How well do first-principles methods describe W5O11(PO4)2 (P21)?

Volume: lab: 13.65 Å³/atom (diffraction) | calculated: r²SCAN+U 13.83 Å³/atom